Computed values

PW91 predicts that YPtBi [F-43m] has a volume of 25.6 Å^3/atom.
When GaInO3 (P63/mmc) is measured, the volume is 11.42 Å³/atom (diffraction). GGA-PBEsol gives rhombohedral GaInO3 [#161] a volume of 11.1 Å^3/atom.
Experiment gives unstrained Li8O6Sn (R-3) a volume of 8.77 Å³/atom (diffraction). GGA-PBEsol predicts that rhombohedral Li8O6Sn [#148] ((10-10) biaxial strain, ε = -2%) has a volume of 8.5 Å^3/atom.
MACE-MPA-0 (machine-learned potential) predicts that rhombohedral AlO4ScZn [#160] ((0001) biaxial strain, ε = +2%) has a volume of 11.4 Å^3/atom.
DFT-LDA gives CdZnS2 [P3m1] (+3% biaxial strain in the (11-20) plane) a volume of 22.2 Å^3/atom.
GGA-PBEsol gives monoclinic C4Ta4TiV [#12] ((001) biaxial strain, ε = +2%) a volume of 12.3 Å^3/atom.
Experiment gives unstrained Ge (Fd-3m) a volume of 22.64 Å³/atom (298 K, diffraction). GFN1-xTB (tight binding) predicts that hexagonal-diamond Ge (+1.6% uniaxial deformation along [11-20]) has a volume of 24.5 Å^3/atom.
GGA-PBE gives hexagonal Ge6Mn6Nd [#191] a volume of 14.9 Å^3/atom.
GGA-PBEsol gives trigonal C2Ta3W [#156] a volume of 13.3 Å^3/atom.
GGA-PBE gives monoclinic AgW3 [#10] ((001) biaxial strain, ε = -0.5%) a volume of 16.4 Å^3/atom.
PET-OMAD-S (machine-learned potential) gives tetragonal PbScY [#139] ((001) biaxial strain, ε = -0.75%) a volume of 26.1 Å^3/atom.
When NTi (Fm-3m) is measured, the volume is 9.49 Å³/atom (diffraction). GGA-PBE gives NTi a volume of 9.6 Å^3/atom.
MACE-MPA-0 (machine-learned potential) predicts that monoclinic HfO5Ti2 [#8] has a volume of 12.2 Å^3/atom.
PET-OMAD-S (machine-learned potential) predicts that GaAl2As3 [P3m1] (+1% biaxial strain in the (11-20) plane) has a volume of 23.2 Å^3/atom.
As measured, InN (P63mc) has a volume of 15.39 Å³/atom (diffraction). GGA-PBEsol predicts that rock-salt InN [Fm-3m] has a volume of 12.5 Å^3/atom.
GGA-PBEsol gives trigonal CdHgTe2 [#156] a volume of 35.4 Å^3/atom.